Simulation summary

As measured, SrRuO3 (Pnma) has a volume of 12.08 Å³/atom (diffraction). We ran r2SCAN on SRO (Cmcm, orthorhombic) and found that its volume is 12.0 Å³ per atom.
When SrCaZrTiO6 (P4/n) (-2.4% uniaxial strain along [110]) is calculated with PET-OMat-S (machine-learned potential), the volume is 12.6 Å³ per atom.